Benchmark for C5H10N2NiO8 (P-1)

Volume. Calculations give 9.331 Å³/atom with rVV10, 9.885 Å³/atom with BEEF-vdW, 8.531 Å³/atom with DFT (LDA) and 9.068 Å³/atom with r²SCAN+rVV10. Experiment gives 9.37 Å³/atom (200 K, diffraction).